Computed values

Compound, Space group, System, Functional, Remark, Result, expt.
BN, P63/mmc, -, rVV10, -, volume per atom 9 Å^3/atom, volume 9.04 Å³/atom (diffraction)
Al2Cd3Pt3, Pmm2, -, PET-OMAD-S (machine-learned potential), -, volume per atom 16 Å^3/atom, -
GaTbAs, P-6m2, -, LDA, doubtful, density of states N(E) averaged over approximately EF ± 0.2 eV 2.152 states/eV per atom, -
frankdicksonite (BaF2), -, -, PBE, without LO-TO splitting, highest Γ-point phonon frequency 231 cm^-1, "highest zone-centre phonon 240.9 cm⁻¹ (fluorite, single crystal, 300 K, Raman spectroscopy)"
MgTe, P63/mmc, at a pressure of 6 GPa, PET-OMAD-S (machine-learned potential), -, volume per atom 28 Å^3/atom, MgTe (P63mc) at ambient pressure: volume 32.42 Å³/atom (diffraction)
CdCl2-type CoCl2, -, (0001) in-plane biaxial strain of -0.75%, rev-vdW-DF2, -, a-axis length 3.451 angstrom; lattice parameter c 17.22 angstrom; mass per unit volume 3.641 g/cm³; average nearest-neighbor distance 2.409 angstrom; shortest Cl–X distance (X in the first shell) 2.409 angstrom; longest Cl bond length in the first coordination shell 2.409 angstrom, "unstrained CoCl2 (CdCl2 type, R-3m): a = 3.54 Å; unstrained CoCl2 (R-3m): density 3.356 g/cm³ (given as specific gravity)"
rock-salt HfC, Fm-3m, (110) in-plane biaxial strain of +0.5%, MS2, -, density of states N(E) averaged over approximately EF ± 0.2 eV 0.133 states/eV per atom, -
Zn5MgO6, Cm, -1.2% uniaxial strain parallel to [100], MACE-MPA-0+D3(BJ) (machine-learned potential), -, volume per atom 12 Å^3/atom, -
CdSn2O3, Cmm2, in the unit cell of Sn2CuO3, optB86b-vdW, -, density of states N(E) averaged over approximately EF ± 0.4 eV 0.087 states/eV per atom, -
SiO2, Ima2, (001) in-plane biaxial strain of +2%, RPBE, -, computed VBM–CBM gap 5.6 eV, unstrained SiO2 (phase not stated): band gap 9.0 eV (indirect)
InCuS2, C2/m, -, PBEsol, doubtful: it includes the strain energy of another functional's geometry, enthalpy of formation -0.4 eV per atom, "InCuS2 (I-42d): formation enthalpy -222 kJ/mol (give or take 0.034, from 902 to 1,110 K, by Knudsen-cell mass spectrometry)"
Pt2VSe4Te2, P-3m1, (0001) in-plane biaxial strain of +1%, PBE+D3(BJ), -, a-axis length 3.848 angstrom; lattice parameter c 15.28 angstrom; mass per unit volume 8.580 g/cm³; average nearest-neighbor distance 2.589 angstrom; shortest Te–X distance (X in the first shell) 2.624 angstrom; longest Te bond length in the first coordination shell 2.624 angstrom, -